Calculated properties

DFT-PBEsol run on AlB2-type NbB2 finished: cell volume per atom = 9.1 Å^3/atom
MS2 run on ordered Mg0.5Zn0.5Te (P-4m2), biaxially strained by +0.5% in the (001) plane finished: calculated smallest valence-to-conduction band gap at the same k-point = 1.960 eV
DFT-PBEsol run on zinc-blende ZnSe finished: average lattice thermal conductivity at 300 K = 19.25 W/(m·K), average κ_L at 300 K (isotopically pure) = 20.27 W/(m·K); vs experiment: thermal conductivity 18 W/(m K) (300 K, CVD material)
DFT-PBEsol run on Ti2RhCu (P4mm) finished: basal-plane ρλ = 11.26 10⁻¹⁶ Ω m², ρλ product along [001] = 12.79 10⁻¹⁶ Ω m², polycrystalline Poisson's ratio ν (Hill average) = 0.329, polycrystalline P-wave velocity = 5.720 km s⁻¹, aggregate shear-wave velocity V_S = 2.887 km s⁻¹, Debye temperature Θ_D from the average sound velocity = 398.2 K
optB88-vdW run on Rb (Im-3m) finished: cell volume per atom = 71.5 Å^3/atom; vs experiment: volume 88.14 Å³/atom (77 K, diffraction)
DFT-r2SCAN run on Si2CSn (Fmm2), -1% axial strain in the [001] direction finished: cell volume per atom = 18.6 Å^3/atom
PET-MAD-S 1.6 (machine-learned potential) run on cubic ZnS, -0.5% axial strain in the [111] direction finished: average lattice thermal conductivity at 300 K = 44.03 W/(m·K), lattice thermal conductivity perpendicular to the c axis at 300 K = 45.49 W/(m·K), lattice thermal conductivity parallel to c (300 K) = 41.10 W/(m·K), average κ_L at 300 K (isotopically pure) = 50.55 W/(m·K); vs experiment: unstrained ZnS (F-43m): thermal conductivity 27 W/(m K) (300 K), thermal conductivity 27 W/(m K) (m-ZnS grade)
DFT-PBEsol run on Mg2ZnO3 (I4/mmm), biaxially strained by +0.75% in the (001) plane finished: single-crystal elastic constant C13 = 111.6 GPa, single-crystal elastic constant C33 = 293.2 GPa, single-crystal elastic constant C44 = 121.3 GPa, E_strain = 0.752 meV atom⁻¹, avg. in-plane stress (+ = tension) = 2.171 GPa, polycrystalline Poisson's ratio ν (Hill average) = 0.240